Relaxed structures from a DFT study of Cu on Ge's site in GeO2 (P3121)

They can include metastable forms and reference structures, such as a clean host or a free molecule. Learned potentials proposed many of the starting structures, and made any amorphous part.

A periodic cell (1 Cu, 23 Ge and 48 O atoms, charge +2, net moment 3 μB), relaxed in DD-RSH-CAM with forces of up to 0.43 eV/Å left:
72
Lattice="-4.9875 -8.6387 0 -9.9751 0 0 0 0 -11.3487" pbc="T T T"
Ge -8.677 -6.292 -11.34
Ge -11.07 -2.059 -11.256
O -6.754 -0.372 -11.191
O -4.121 -4.567 -10.851
O -9.291 -4.81 -10.76
O -1.718 -0.536 -10.769
O -6.202 -2.884 -10.087
O -8.751 -7.414 -10.048
O -11.171 -3.083 -9.877
Ge -5.221 -4.188 -9.568
Cu -11.703 -8.58 -9.489
Ge -7.684 -8.621 -9.466
O -14.034 -8.546 -9.417
Ge -10.222 -4.422 -9.372
O -6.148 -5.546 -9.074
O -11.184 -5.74 -8.854
O -3.757 -1.196 -8.888
O -9.33 -0.891 -8.864
O -6.719 -8.065 -8.155
O -4.303 -3.796 -8.172
O -9.134 -4.034 -8.081
O -11.718 -8.233 -7.763
Ge -6.07 -6.55 -7.679
Ge -3.689 -2.314 -7.594
Ge -11.133 -6.705 -7.404
O -4.48 -6.737 -7.084
O -2.086 -2.563 -7.032
O -9.476 -6.856 -6.947
Ge -8.675 -3.32 -6.631
O -7.027 -2.945 -6.607
O -6.962 -5.92 -6.327
O -4.56 -1.695 -6.248
O -11.983 -5.913 -6.138
O -9.561 -1.98 -6.085
Ge -8.496 -6.308 -5.702
Ge -3.627 -6.237 -5.684
Ge -1.255 -1.989 -5.663
Ge -6.079 -1.964 -5.537
O -9.078 -4.605 -5.312
O -6.812 -0.498 -5.096
O -1.721 -0.433 -5.147
O -4.209 -4.749 -5.031
O -13.771 -7.354 -4.388
O -11.333 -3.118 -4.355
O -8.567 -7.257 -4.291
O -5.95 -2.863 -4.06
Ge -10.188 -4.277 -3.866
Ge -12.788 -8.627 -3.793
Ge -7.648 -8.626 -3.786
Ge -5.2 -4.339 -3.72
O -10.922 -5.762 -3.532
O -3.593 -1.352 -3.294
O -6.323 -5.517 -3.23
O -8.796 -1.244 -3.183
O -9.2 -3.856 -2.557
O -11.776 -8.128 -2.505
O -6.717 -8.186 -2.419
O -4.098 -4.01 -2.269
Ge -11.061 -6.657 -2.056
Ge -6.235 -6.632 -1.908
Ge -8.621 -2.37 -1.895
Ge -3.523 -2.301 -1.88
O -4.573 -6.65 -1.46
O -7 -2.695 -1.447
O -9.546 -6.921 -1.333
O -1.983 -2.678 -1.266
O -12.012 -5.673 -0.992
Ge -3.685 -5.297 -0.952
O -7.078 -6.035 -0.555
O -4.498 -1.751 -0.633
O -9.473 -1.888 -0.488
Ge -6.157 -1.904 -0.176

A periodic cell (24 Ge and 48 O atoms), relaxed in DD-RSH-CAM with forces of up to 0.20 eV/Å left:
72
Lattice="-4.9875 -8.6387 0 -9.9751 0 0 0 0 -11.3487" pbc="T T T"
O -9.241 -4.77 -10.809
O -4.211 -4.787 -10.78
O -6.704 -0.457 -10.781
O -1.753 -0.444 -10.808
O -6.212 -3.058 -10.056
O -13.69 -7.369 -10.023
O -8.697 -7.332 -10.009
O -11.201 -3.02 -10.011
Ge -12.687 -8.636 -9.461
Ge -7.704 -8.617 -9.466
Ge -10.212 -4.312 -9.469
Ge -5.211 -4.315 -9.466
O -11.217 -5.588 -8.929
O -6.213 -5.586 -8.907
O -8.693 -1.282 -8.924
O -3.717 -1.259 -8.926
O -11.73 -8.159 -8.117
O -6.724 -8.168 -8.128
O -9.248 -3.861 -8.124
O -4.265 -3.828 -8.118
Ge -6.131 -6.661 -7.569
Ge -11.125 -6.649 -7.577
Ge -8.627 -2.355 -7.579
Ge -3.656 -2.322 -7.576
O -9.512 -6.85 -7.031
O -4.525 -6.877 -7.015
O -7.034 -2.6 -6.996
O -2.062 -2.565 -7.002
O -9.531 -1.725 -6.263
O -4.557 -1.682 -6.26
O -7.017 -6.058 -6.228
O -12.005 -6.041 -6.231
Ge -8.625 -6.273 -5.681
Ge -3.636 -6.262 -5.679
Ge -1.15 -1.954 -5.683
Ge -6.146 -1.947 -5.681
O -9.202 -4.767 -5.106
O -4.233 -4.752 -5.132
O -6.767 -0.447 -5.137
O -1.73 -0.443 -5.119
O -8.722 -7.363 -4.357
O -13.701 -7.327 -4.333
O -11.198 -3.035 -4.348
O -6.194 -3.01 -4.333
Ge -12.709 -8.613 -3.789
Ge -7.704 -8.619 -3.792
Ge -10.194 -4.3 -3.782
Ge -5.202 -4.295 -3.787
O -11.184 -5.59 -3.24
O -6.201 -5.572 -3.236
O -3.701 -1.271 -3.247
O -8.726 -1.25 -3.238
O -11.731 -8.161 -2.448
O -6.745 -8.143 -2.45
O -9.238 -3.829 -2.438
O -4.229 -3.843 -2.445
Ge -11.107 -6.66 -1.899
Ge -6.126 -6.646 -1.895
Ge -8.629 -2.321 -1.898
Ge -3.622 -2.337 -1.902
O -7.019 -2.541 -1.358
O -9.501 -6.893 -1.344
O -4.523 -6.888 -1.339
O -2.018 -2.563 -1.344
O -11.989 -6.053 -0.558
O -7.017 -6.032 -0.56
O -4.518 -1.727 -0.569
O -9.504 -1.717 -0.548
Ge -13.594 -6.285 -0.006
Ge -8.62 -6.269 -0.008
Ge -6.122 -1.954 -0.017
Ge -1.137 -1.947 -0.002

A periodic cell (1 Cu, 23 Ge and 48 O atoms, charge +5), relaxed in HSE06 with forces of up to 0.25 eV/Å left:
72
Lattice="-4.9875 -8.6387 0 -9.9751 0 0 0 0 -11.3487" pbc="T T T"
O -4.596 -4.212 -11.069
O -9.415 -4.919 -10.829
O -1.559 -0.47 -10.744
Ge -11.023 -4.891 -10.26
O -11.552 -3.264 -10.214
O -13.888 -7.949 -10.133
O -8.759 -7.494 -10.071
O -7.965 -0.04 -10.054
O -6.196 -2.818 -9.792
Ge -2.692 -0.066 -9.472
Ge -5.252 -4.242 -9.282
O -11.653 -5.995 -9.137
O -6.101 -5.697 -9.046
O -3.659 -1.436 -9.033
O -8.788 -2.494 -8.867
Cu -7.469 -1.155 -8.313
O -9.109 -3.491 -8.096
O -6.813 -8.204 -8.043
O -4.127 -3.944 -8.034
O -11.256 -8.571 -7.81
Ge -11.138 -6.879 -7.664
Ge -6.074 -6.711 -7.594
Ge -3.494 -2.365 -7.584
O -9.457 -6.454 -7.329
O -4.459 -6.991 -7.06
O -1.854 -2.53 -7.051
O -7 -2.462 -6.727
Ge -8.593 -3.077 -6.351
O -11.916 -6.134 -6.286
O -6.958 -5.833 -6.339
O -4.312 -1.657 -6.212
Ge -8.586 -6.21 -5.881
O -9.464 -1.666 -5.942
Ge -13.525 -6.366 -5.705
Ge -1.217 -1.776 -5.63
Ge -5.859 -1.741 -5.486
O -9.101 -4.458 -5.302
O -1.762 -0.196 -5.216
O -4.085 -4.784 -5.144
O -6.48 -0.271 -4.855
O -8.796 -7.123 -4.431
O -13.749 -7.397 -4.313
O -11.335 -2.905 -4.287
O -6.008 -2.918 -4.2
Ge -7.765 -8.425 -3.873
Ge -5.147 -4.366 -3.876
Ge -10.27 -4.145 -3.773
Ge -12.688 -8.591 -3.641
O -11.2 -5.557 -3.393
O -3.761 -1.174 -3.42
O -6.287 -5.505 -3.288
O -8.559 -1.382 -3.158
O -9.19 -3.941 -2.456
O -6.831 -8.119 -2.432
O -4.045 -3.899 -2.342
O -11.962 -7.987 -2.162
Ge -11.065 -6.545 -1.962
Ge -3.476 -2.11 -2.014
Ge -6.196 -6.595 -1.929
Ge -8.505 -2.466 -1.806
O -1.882 -2.468 -1.499
O -9.502 -6.935 -1.405
O -4.493 -6.582 -1.443
O -6.882 -2.912 -1.318
Ge -3.73 -5.125 -0.994
O -4.486 -1.594 -0.682
O -11.996 -5.503 -0.631
O -6.999 -5.969 -0.526
O -9.356 -1.92 -0.397
Ge -5.717 -2.653 -0.112
Ge -8.598 -6.371 -0.013
Ge -11.042 -2.003 -0.003

A periodic cell (1 Cu, 23 Ge and 48 O atoms, charge +4, net moment 1 μB), relaxed in HSE06 with forces of up to 0.46 eV/Å left:
72
Lattice="-4.9875 -8.6387 0 -9.9751 0 0 0 0 -11.3487" pbc="T T T"
Ge -11.018 -2.035 -11.291
O -6.571 -0.315 -10.962
O -9.331 -4.796 -10.81
O -4.169 -4.466 -10.847
O -1.604 -0.455 -10.812
O -8.795 -7.524 -10.103
O -6.287 -2.868 -9.992
O -11.187 -2.999 -9.849
Cu -10.363 -8.604 -9.498
Ge -7.544 -8.625 -9.469
Ge -5.279 -4.225 -9.52
Ge -10.273 -4.403 -9.402
O -13.334 -8.32 -9.118
O -6.213 -5.613 -9.075
O -11.29 -5.754 -8.962
O -3.826 -1.089 -8.865
O -8.996 -0.614 -8.856
O -11.608 -8.371 -8.1
O -6.657 -8.14 -8.088
O -9.142 -4.143 -8.099
O -4.339 -3.814 -8.123
Ge -6.088 -6.562 -7.617
Ge -11.213 -6.694 -7.5
Ge -3.737 -2.309 -7.546
O -4.466 -6.777 -7.07
O -2.091 -2.527 -7.088
O -9.551 -6.989 -7.048
Ge -8.706 -3.319 -6.672
O -7.034 -2.948 -6.679
O -7.031 -5.939 -6.289
O -12.013 -6.007 -6.156
O -9.562 -1.912 -6.178
O -4.617 -1.59 -6.243
Ge -8.612 -6.357 -5.74
Ge -1.263 -1.927 -5.687
Ge -3.682 -6.224 -5.623
Ge -6.151 -1.948 -5.531
O -9.184 -4.635 -5.351
O -6.886 -0.425 -5.168
O -1.765 -0.353 -5.191
O -4.243 -4.672 -5.065
O -11.379 -3.065 -4.362
O -13.851 -7.306 -4.28
O -8.726 -7.269 -4.283
O -6.084 -2.854 -4.037
Ge -10.273 -4.288 -3.873
Ge -12.846 -8.637 -3.784
Ge -7.727 -8.621 -3.801
Ge -5.258 -4.326 -3.715
O -11.097 -5.763 -3.558
O -3.696 -1.368 -3.327
O -8.852 -1.333 -3.281
O -6.361 -5.551 -3.228
O -9.263 -3.955 -2.514
O -11.861 -8.201 -2.409
O -6.773 -8.247 -2.397
O -4.146 -3.998 -2.242
Ge -11.138 -6.668 -2.064
Ge -6.239 -6.685 -1.899
Ge -8.66 -2.422 -1.945
Ge -3.54 -2.285 -1.88
O -7.004 -2.709 -1.466
O -4.572 -6.726 -1.385
O -9.606 -7.027 -1.345
O -1.962 -2.654 -1.295
O -12.012 -5.678 -0.899
Ge -3.711 -5.322 -0.901
O -4.514 -1.659 -0.588
O -7.076 -6.06 -0.513
O -9.383 -1.847 -0.471
Ge -6.154 -2.031 -0.153
Ge -8.719 -6.286 -0.056

A periodic cell (1 Cu, 23 Ge and 48 O atoms, charge +3, net moment 2 μB), relaxed in HSE06 with forces of up to 0.12 eV/Å left:
72
Lattice="-4.9875 -8.6387 0 -9.9751 0 0 0 0 -11.3487" pbc="T T T"
Ge -11.032 -2.016 -11.299
O -1.71 -0.463 -10.851
O -6.601 -0.281 -10.855
O -9.317 -4.8 -10.815
O -4.078 -4.589 -10.778
O -8.819 -7.492 -10.025
O -6.305 -2.95 -10.032
O -11.152 -2.967 -9.842
O -13.839 -7.811 -9.716
Ge -5.279 -4.255 -9.555
Ge -7.586 -8.632 -9.461
Ge -10.243 -4.374 -9.412
O -9.121 -0.274 -9.35
Cu -5.488 -0.079 -9.443
O -6.21 -5.643 -9.07
O -11.29 -5.695 -8.942
O -3.822 -1.135 -8.857
O -6.695 -8.168 -8.068
O -9.132 -4.169 -8.08
O -4.356 -3.848 -8.128
O -11.642 -8.286 -8.011
Ge -6.063 -6.604 -7.634
Ge -3.729 -2.356 -7.559
Ge -11.188 -6.599 -7.474
O -4.447 -6.8 -7.06
O -2.09 -2.592 -7.069
O -9.554 -6.977 -6.995
Ge -8.689 -3.329 -6.664
O -7.016 -2.976 -6.657
O -6.991 -5.972 -6.287
O -9.558 -1.932 -6.171
O -4.596 -1.631 -6.241
O -12.013 -5.921 -6.136
Ge -8.566 -6.367 -5.714
Ge -1.257 -1.976 -5.679
Ge -3.679 -6.21 -5.624
Ge -6.127 -1.977 -5.518
O -9.137 -4.642 -5.332
O -6.861 -0.443 -5.191
O -1.773 -0.41 -5.172
O -4.268 -4.678 -5.04
O -11.36 -3.111 -4.351
O -13.813 -7.303 -4.288
O -8.687 -7.3 -4.271
O -6.071 -2.862 -4.012
Ge -10.23 -4.306 -3.844
Ge -7.828 -0.003 -3.802
Ge -2.73 -0.029 -3.771
Ge -5.261 -4.341 -3.67
O -11.02 -5.8 -3.538
O -3.697 -1.394 -3.275
O -8.838 -1.322 -3.3
O -6.384 -5.558 -3.201
O -9.206 -3.936 -2.511
O -6.741 -8.27 -2.393
O -11.807 -8.233 -2.442
O -4.145 -4.037 -2.212
Ge -11.09 -6.717 -2.038
Ge -6.236 -6.702 -1.878
Ge -8.624 -2.389 -1.939
Ge -3.569 -2.309 -1.811
O -9.528 -7.01 -1.364
O -4.553 -6.75 -1.424
O -6.981 -2.608 -1.435
O -1.968 -2.691 -1.286
O -11.983 -5.704 -0.92
Ge -3.685 -5.367 -0.89
O -7.052 -6.1 -0.473
O -9.418 -1.812 -0.509
O -4.501 -1.746 -0.499
Ge -6.218 -1.863 -0.07
Ge -8.704 -6.317 -0.007

A periodic cell (1 Cu, 23 Ge and 48 O atoms, charge +3, net moment 4 μB), relaxed in HSE06 with forces of up to 0.16 eV/Å left:
72
Lattice="-4.9875 -8.6387 0 -9.9751 0 0 0 0 -11.3487" pbc="T T T"
Ge -8.718 -6.271 -11.33
Ge -11.057 -1.979 -11.291
O -6.38 -0.369 -10.889
O -1.803 -0.45 -10.862
O -9.367 -4.753 -10.828
O -4.111 -4.592 -10.803
O -8.834 -7.384 -9.964
O -6.305 -3.014 -10.019
O -13.871 -7.9 -9.776
O -11.177 -2.931 -9.839
Ge -7.673 -8.595 -9.465
Ge -5.265 -4.321 -9.522
Ge -10.261 -4.338 -9.395
O -9.047 -0.374 -9.38
Cu -5.682 -0.218 -9.288
O -6.187 -5.705 -9.049
O -11.311 -5.624 -8.883
O -3.919 -1.134 -8.899
O -6.728 -8.216 -8.072
O -9.084 -4.07 -8.127
O -4.348 -3.855 -8.12
O -11.584 -8.299 -7.918
Ge -6.062 -6.672 -7.604
Ge -3.744 -2.343 -7.572
Ge -11.151 -6.644 -7.485
O -4.437 -6.871 -7.059
O -2.092 -2.533 -7.113
O -9.473 -6.865 -7.037
Ge -8.689 -3.277 -6.674
O -7.012 -2.934 -6.648
O -6.936 -5.988 -6.247
O -9.569 -1.89 -6.173
O -4.569 -1.643 -6.219
O -11.977 -5.978 -6.127
Ge -8.54 -6.322 -5.708
Ge -1.272 -1.935 -5.705
Ge -3.645 -6.251 -5.644
Ge -6.109 -1.961 -5.5
O -9.12 -4.592 -5.332
O -1.78 -0.373 -5.175
O -4.246 -4.709 -5.081
O -6.817 -0.433 -5.129
O -11.378 -3.079 -4.38
O -13.801 -7.3 -4.27
O -8.708 -7.267 -4.271
O -6.044 -2.886 -4.015
Ge -10.248 -4.273 -3.867
Ge -12.8 -8.628 -3.769
Ge -2.749 0.001 -3.781
Ge -5.244 -4.378 -3.718
O -11.041 -5.76 -3.537
O -3.704 -1.387 -3.304
O -8.829 -1.311 -3.283
O -6.374 -5.577 -3.223
O -9.25 -3.916 -2.509
O -6.786 -8.257 -2.378
O -11.799 -8.207 -2.407
O -4.114 -4.07 -2.252
Ge -11.074 -6.68 -2.043
Ge -6.267 -6.691 -1.871
Ge -8.667 -2.379 -1.924
Ge -3.525 -2.346 -1.878
O -4.586 -6.766 -1.409
O -7.018 -2.656 -1.442
O -9.527 -6.987 -1.343
O -1.928 -2.671 -1.319
O -11.995 -5.714 -0.905
Ge -3.698 -5.388 -0.901
O -7.074 -6.037 -0.484
O -9.434 -1.761 -0.497
O -4.475 -1.834 -0.547
Ge -6.148 -2.037 -0.103

A periodic cell (1 Cu, 23 Ge and 48 O atoms, charge +1, net moment 2 μB), relaxed in HSE06 with forces of up to 0.39 eV/Å left:
72
Lattice="-4.9875 -8.6387 0 -9.9751 0 0 0 0 -11.3487" pbc="T T T"
Ge -8.696 -6.285 -11.328
Ge -11.109 -2.018 -11.282
O -6.769 -0.266 -11.116
O -9.316 -4.758 -10.81
O -4.207 -4.523 -10.848
O -1.726 -0.455 -10.811
O -8.744 -7.343 -9.956
O -6.305 -2.854 -10.02
O -11.335 -3.112 -9.943
Ge -5.282 -4.165 -9.514
Cu -11.907 -8.582 -9.366
Ge -7.661 -8.592 -9.434
Ge -10.301 -4.408 -9.417
O -8.827 -0.223 -9.227
O -6.213 -5.546 -9.015
O -11.216 -5.77 -8.872
O -9.218 -1.408 -8.879
O -3.729 -1.222 -8.9
O -6.641 -8.124 -8.104
O -9.235 -3.956 -8.091
O -4.283 -3.824 -8.132
O -11.545 -8.3 -7.648
Ge -6.019 -6.576 -7.615
Ge -3.604 -2.331 -7.576
Ge -8.617 -2.49 -7.454
Ge -10.987 -6.712 -7.39
O -4.355 -6.766 -7.149
O -1.967 -2.612 -7.063
O -9.289 -6.77 -7.021
O -6.952 -2.602 -7.041
O -6.798 -5.958 -6.173
O -4.441 -1.71 -6.176
O -11.864 -5.919 -6.101
O -9.451 -1.756 -6.139
Ge -13.512 -6.261 -5.695
Ge -11.114 -2 -5.665
Ge -6.079 -1.915 -5.669
Ge -8.438 -6.192 -5.639
O -1.72 -0.443 -5.176
O -4.135 -4.739 -5.063
O -9.041 -4.646 -5.116
O -6.722 -0.444 -5.056
O -13.794 -7.382 -4.388
O -8.655 -7.304 -4.304
O -11.244 -3.078 -4.312
O -6.155 -2.995 -4.276
Ge -5.257 -4.384 -3.817
Ge -10.165 -4.348 -3.816
Ge -7.814 -0.034 -3.773
Ge -2.733 -0.04 -3.833
O -11.128 -5.732 -3.421
O -6.367 -5.585 -3.278
O -3.726 -1.397 -3.338
O -8.842 -1.322 -3.228
O -6.777 -8.278 -2.414
O -11.844 -8.197 -2.407
O -9.281 -3.947 -2.374
O -4.188 -4.025 -2.286
Ge -11.136 -6.69 -1.967
Ge -6.273 -6.702 -1.931
Ge -8.647 -2.411 -1.873
Ge -3.589 -2.309 -1.88
O -4.591 -6.738 -1.454
O -6.981 -2.65 -1.438
O -9.571 -6.99 -1.307
O -1.997 -2.658 -1.328
Ge -3.755 -5.331 -0.925
O -12.067 -5.727 -0.82
O -7.078 -6.03 -0.559
O -4.504 -1.7 -0.576
O -9.471 -1.825 -0.455
Ge -6.193 -1.825 -0.113

A periodic cell (1 Cu, 23 Ge and 48 O atoms, net moment 3 μB), relaxed in HSE06 with forces of up to 0.11 eV/Å left:
72
Lattice="-4.9875 -8.6387 0 -9.9751 0 0 0 0 -11.3487" pbc="T T T"
Ge -11.093 -1.964 -11.343
O -6.735 -0.368 -10.913
O -9.222 -4.739 -10.82
O -4.259 -4.715 -10.842
O -1.727 -0.422 -10.829
O -8.737 -7.342 -9.984
O -11.242 -3.034 -9.974
O -6.25 -2.976 -9.973
O -13.802 -7.273 -9.931
Ge -7.706 -8.636 -9.462
Ge -10.219 -4.335 -9.45
Ge -5.235 -4.291 -9.46
Cu -7.734 0.001 -9.463
O -8.81 -1.367 -8.979
O -11.239 -5.644 -8.935
O -6.257 -5.592 -8.932
O -3.738 -1.301 -8.941
O -6.722 -8.208 -8.092
O -9.237 -3.92 -8.07
O -4.235 -3.895 -8.091
O -11.691 -8.276 -8.041
Ge -11.098 -6.701 -7.559
Ge -6.11 -6.671 -7.57
Ge -8.614 -2.377 -7.558
Ge -3.615 -2.36 -7.567
O -9.454 -6.921 -7.047
O -4.475 -6.911 -7.044
O -6.971 -2.598 -7.047
O -1.979 -2.599 -7.04
O -11.953 -6.046 -6.189
O -6.967 -6.03 -6.194
O -9.457 -1.731 -6.176
O -4.477 -1.706 -6.202
Ge -8.605 -6.269 -5.674
Ge -3.62 -6.271 -5.672
Ge -11.101 -1.954 -5.665
Ge -6.114 -1.947 -5.676
O -9.233 -4.736 -5.156
O -4.231 -4.731 -5.155
O -1.734 -0.412 -5.151
O -6.727 -0.41 -5.149
O -13.736 -7.339 -4.303
O -8.742 -7.336 -4.304
O -11.246 -3.023 -4.298
O -6.244 -3.012 -4.306
Ge -7.717 -8.636 -3.784
Ge -10.221 -4.326 -3.781
Ge -5.223 -4.316 -3.785
Ge -7.725 -0.002 -3.78
O -11.245 -5.627 -3.258
O -6.25 -5.615 -3.266
O -8.744 -1.308 -3.262
O -3.746 -1.306 -3.268
O -11.727 -8.225 -2.404
O -6.731 -8.22 -2.411
O -9.221 -3.916 -2.417
O -4.227 -3.907 -2.417
Ge -11.111 -6.687 -1.883
Ge -6.114 -6.682 -1.896
Ge -8.605 -2.38 -1.895
Ge -3.609 -2.37 -1.896
O -9.47 -6.921 -1.369
O -4.472 -6.91 -1.381
O -6.962 -2.619 -1.383
O -1.974 -2.609 -1.369
O -11.963 -6.036 -0.509
O -6.97 -6.036 -0.523
O -9.455 -1.741 -0.519
O -4.469 -1.717 -0.529
Ge -8.608 -6.273 -0.002
Ge -3.632 -6.259 0
Ge -6.114 -1.942 -0.019

A periodic cell (1 Cu, 23 Ge and 48 O atoms, charge +1, atomic moments summing to 1.8 μB), relaxed in r2SCAN with forces of up to 0.66 eV/Å left:
72
Lattice="-4.9875 -8.6387 0 -9.9751 0 0 0 0 -11.3487" pbc="T T T"
Ge -8.68 -6.261 -11.321
Ge -11.084 -1.993 -11.292
O -6.652 -0.18 -11.121
O -1.721 -0.4 -10.853
O -9.328 -4.705 -10.847
O -4.198 -4.5 -10.829
O -6.352 -2.834 -9.993
O -8.778 -7.311 -9.916
O -11.374 -3.074 -9.924
Ge -5.316 -4.175 -9.499
Cu -12.07 -8.578 -9.394
Ge -7.683 -8.598 -9.44
Ge -10.321 -4.395 -9.42
O -8.857 -0.202 -9.272
O -6.259 -5.588 -9.033
O -3.762 -1.27 -8.954
O -11.252 -5.793 -8.916
O -9.31 -1.371 -8.846
O -6.657 -8.184 -8.064
O -9.24 -3.976 -8.071
O -4.311 -3.875 -8.08
O -11.546 -8.366 -7.687
Ge -6.023 -6.607 -7.601
Ge -3.594 -2.352 -7.58
Ge -8.626 -2.462 -7.464
Ge -10.973 -6.747 -7.429
O -4.324 -6.801 -7.172
O -9.249 -6.812 -7.067
O -6.928 -2.616 -7.079
O -1.921 -2.628 -7.093
O -4.4 -1.686 -6.153
O -11.819 -5.924 -6.103
O -6.769 -5.949 -6.131
O -9.412 -1.725 -6.084
Ge -13.496 -6.249 -5.698
Ge -11.109 -1.972 -5.658
Ge -6.075 -1.899 -5.684
Ge -8.45 -6.176 -5.644
O -9.087 -4.608 -5.154
O -1.74 -0.383 -5.21
O -4.125 -4.688 -5.105
O -6.72 -0.387 -5.099
O -13.821 -7.342 -4.344
O -8.716 -7.266 -4.268
O -11.294 -3.037 -4.269
O -6.204 -2.98 -4.267
Ge -5.265 -4.38 -3.824
Ge -10.203 -4.344 -3.808
Ge -7.822 -0.034 -3.777
Ge -2.776 -0.033 -3.84
O -11.202 -5.735 -3.417
O -3.784 -1.415 -3.37
O -6.379 -5.614 -3.29
O -8.864 -1.351 -3.252
O -11.826 -8.255 -2.38
O -6.803 -8.329 -2.385
O -9.266 -3.996 -2.351
O -4.176 -4.042 -2.293
Ge -11.118 -6.718 -1.948
Ge -6.266 -6.733 -1.916
Ge -8.614 -2.434 -1.873
Ge -3.561 -2.325 -1.891
O -6.913 -2.647 -1.458
O -4.554 -6.799 -1.446
O -1.926 -2.666 -1.38
O -9.5 -7.002 -1.348
Ge -3.74 -5.355 -0.908
O -12.029 -5.75 -0.753
O -7.022 -6.006 -0.514
O -4.422 -1.705 -0.52
O -9.4 -1.812 -0.415
Ge -6.143 -1.807 -0.099

A periodic cell (24 Ge and 48 O atoms), relaxed in HSE06 with forces of up to 0.22 eV/Å left:
72
Lattice="-4.9875 -8.6387 0 -9.9751 0 0 0 0 -11.3487" pbc="T T T"
Ge -13.568 -6.288 -11.341
O -9.201 -4.721 -10.823
O -4.188 -4.745 -10.812
O -6.715 -0.426 -10.823
O -1.751 -0.416 -10.833
O -13.729 -7.366 -9.985
O -8.745 -7.329 -9.985
O -11.26 -3.025 -9.992
O -6.239 -3.047 -10.012
Ge -7.731 -8.637 -9.464
Ge -10.237 -4.33 -9.474
Ge -5.211 -4.331 -9.463
Ge -7.715 -0.025 -9.456
O -11.254 -5.644 -8.958
O -6.233 -5.637 -8.953
O -8.734 -1.334 -8.949
O -3.779 -1.293 -8.948
O -11.724 -8.239 -8.079
O -6.738 -8.23 -8.093
O -9.276 -3.911 -8.086
O -4.243 -3.898 -8.082
Ge -11.113 -6.694 -7.572
Ge -6.115 -6.695 -7.574
Ge -8.629 -2.389 -7.565
Ge -3.641 -2.353 -7.572
O -9.471 -6.913 -7.051
O -2.001 -2.565 -7.054
O -4.479 -6.935 -7.045
O -7 -2.651 -7.038
O -11.965 -6.027 -6.208
O -6.976 -6.03 -6.214
O -9.47 -1.734 -6.193
O -4.508 -1.708 -6.208
Ge -8.614 -6.254 -5.687
Ge -3.628 -6.263 -5.683
Ge -6.145 -1.957 -5.687
Ge -1.139 -1.938 -5.679
O -9.227 -4.714 -5.167
O -4.262 -4.727 -5.181
O -6.767 -0.418 -5.179
O -1.722 -0.391 -5.151
O -13.723 -7.309 -4.296
O -8.74 -7.315 -4.311
O -11.26 -3.014 -4.316
O -6.258 -3.004 -4.298
Ge -12.71 -8.624 -3.787
Ge -7.71 -8.611 -3.787
Ge -10.218 -4.301 -3.793
Ge -5.227 -4.306 -3.794
O -11.227 -5.613 -3.268
O -6.242 -5.605 -3.254
O -8.755 -1.272 -3.252
O -3.745 -1.278 -3.275
O -11.693 -8.219 -2.431
O -6.719 -8.203 -2.414
O -9.227 -3.883 -2.424
O -4.212 -3.887 -2.444
Ge -11.08 -6.683 -1.902
Ge -6.095 -6.672 -1.886
Ge -8.608 -2.351 -1.894
Ge -3.607 -2.352 -1.913
O -9.436 -6.902 -1.386
O -4.453 -6.907 -1.374
O -6.968 -2.593 -1.383
O -1.97 -2.59 -1.385
O -11.925 -6.059 -0.514
O -6.948 -6.031 -0.51
O -9.461 -1.709 -0.517
O -4.468 -1.71 -0.541
Ge -8.593 -6.259 -0.003
Ge -6.102 -1.959 -0.008
Ge -1.125 -1.948 -0.002

A periodic cell (1 Cu, 23 Ge and 48 O atoms, charge +4, net moment 1 μB), relaxed in DD-RSH-CAM with forces of up to 0.14 eV/Å left:
72
Lattice="-4.9875 -8.6387 0 -9.9751 0 0 0 0 -11.3487" pbc="T T T"
Ge -11.054 -2.085 -11.287
O -6.528 -0.309 -10.96
O -4.202 -4.49 -10.886
O -1.675 -0.549 -10.793
O -9.274 -4.86 -10.735
O -8.791 -7.571 -10.12
O -6.232 -2.861 -10.019
O -11.164 -3.077 -9.887
O -13.574 -8.568 -9.621
Ge -7.538 -8.632 -9.467
Ge -5.244 -4.204 -9.545
Cu -10.327 -8.61 -9.445
Ge -10.228 -4.414 -9.386
O -6.172 -5.547 -9.048
O -11.206 -5.766 -8.91
O -9.124 -0.71 -8.944
O -3.807 -1.047 -8.81
O -4.29 -3.758 -8.195
O -6.673 -8.066 -8.137
O -9.191 -4.13 -8.041
O -11.539 -8.288 -7.946
Ge -6.07 -6.534 -7.645
Ge -3.735 -2.292 -7.547
Ge -11.173 -6.584 -7.41
O -4.48 -6.739 -7.068
O -2.118 -2.488 -7.06
O -9.566 -6.942 -6.935
Ge -8.706 -3.336 -6.635
O -7.057 -2.974 -6.586
O -7.025 -5.947 -6.331
O -4.666 -1.633 -6.279
O -12.062 -5.931 -6.143
O -9.582 -1.976 -6.133
Ge -8.553 -6.336 -5.7
Ge -1.264 -1.96 -5.673
Ge -3.709 -6.221 -5.629
Ge -6.149 -1.971 -5.501
O -9.144 -4.638 -5.332
O -1.756 -0.415 -5.154
O -6.869 -0.468 -5.134
O -4.294 -4.723 -5.024
O -11.363 -3.121 -4.395
O -13.811 -7.329 -4.334
O -8.625 -7.271 -4.285
O -6.007 -2.835 -4.016
Ge -10.242 -4.291 -3.885
Ge -12.825 -8.626 -3.794
Ge -7.684 -8.63 -3.787
Ge -5.26 -4.321 -3.685
O -10.986 -5.778 -3.558
O -8.817 -1.288 -3.254
O -3.639 -1.349 -3.289
O -6.374 -5.495 -3.17
O -9.261 -3.89 -2.557
O -11.858 -8.145 -2.453
O -6.739 -8.205 -2.424
O -4.155 -3.981 -2.244
Ge -11.135 -6.647 -2.077
Ge -8.683 -2.388 -1.952
Ge -6.245 -6.664 -1.899
Ge -3.565 -2.284 -1.874
O -4.589 -6.653 -1.435
O -7.059 -2.654 -1.434
O -9.652 -6.988 -1.301
O -2.032 -2.673 -1.253
O -12.042 -5.646 -0.989
Ge -3.717 -5.287 -0.94
O -4.565 -1.678 -0.628
O -7.102 -6.138 -0.514
O -9.466 -1.881 -0.517
Ge -6.177 -2.015 -0.153
Ge -8.721 -6.326 -0.036
